Computed values

When Cd0.5Zn0.5Se (alloy, F-43m) is measured, the band gap is 2.1 eV (experimental value quoted from Adachi's 2009 compilation). We ran PBE+D3(BJ) on ordered Cd$_{0.5}$Zn$_{0.5}$Se in R3m, rhombohedral and found that its computed bandgap energy is 0.7 eV.
We ran revPBE on cubic double perovskite La2MnCoO6 in Fm-3m and found that its near-Fermi-level density of states (DOS, window half-width ≈ 0.2 eV) is 0.477 states/eV per atom, its spin polarisation of the electronic states near the Fermi level is -83.83 % and its largest on-site spin moment is 2.822 μ_B.
We ran DFT-PBEsol on Heusler SnFe$_2$V (remark: not the ground state) and found that its largest on-site spin moment is 0.583 μ_B.
We ran DFT-PBEsol on ordered Na$_{0.25}$Li$_{1.75}$O in Cm, monoclinic ((010) in-plane biaxial strain of +1%) and found that its average volume per atom is 9 Å³ per atom.
In the lab, Mg2Si (Fm-3m) shows a volume of 21.22 Å³/atom (diffraction). When Mg2Si in Fm-3m is calculated with DFT (LDA), the average volume per atom is 20 Å³ per atom.
When AlTi in P4/nmm, tetragonal is calculated with DFT-PBEsol, the lowest zone-center optical phonon frequency (negative if imaginary) is 106.8 cm^-1.
We ran DFT-PBE on TlFe$_2$P in Pnma, orthorhombic and found that its lattice constant a is 6.529 Å, its length of lattice vector b is 6.311 Å and its c-axis length is 5.889 Å.
Experimentally, AlN (F-43m) has a highest zone-centre phonon of 646 cm⁻¹ (film, infrared spectroscopic ellipsometry). When wurtzite AlN in P6$_3$mc, hexagonal (+1.5% (0001) biaxial strain, out-of-plane dimension fixed) is calculated with DFT (r2SCAN) (remark: without LO-TO splitting), the highest optical phonon frequency at Γ is 722 cm^-1.
Experimentally, GaLaSrO4 (K2NiF4 type, I4/mmm) has a density of 6.388 g/cm³. We ran DFT-PBEsol on GaLaSrO$_4$ in I4mm, tetragonal and found that its lattice constant a is 3.841 Å, its c-axis length is 12.49 Å, its mass density is 6.493 g/cm^3, its average nearest-neighbour interatomic distance is 2.104 Å, its shortest O–neighbor distance in the first coordination shell is 1.926 Å and its d$_{max}$ from O to its first coordination shell is 2.405 Å.
When V$_2$TiWO$_8$ in Pm, monoclinic is calculated with RPBE, the computed bandgap energy is 0.0 eV.
When ordered InGa0.5Al0.5S3 in P-6m2 is calculated with DFT-PBE, the computed smallest direct gap is 0.207 eV.
We ran PBE0@PBE on ordered Sn$_{0.125}$Ge$_{0.875}$Se in Cm, monoclinic and found that its computed bandgap energy is 2.0 eV.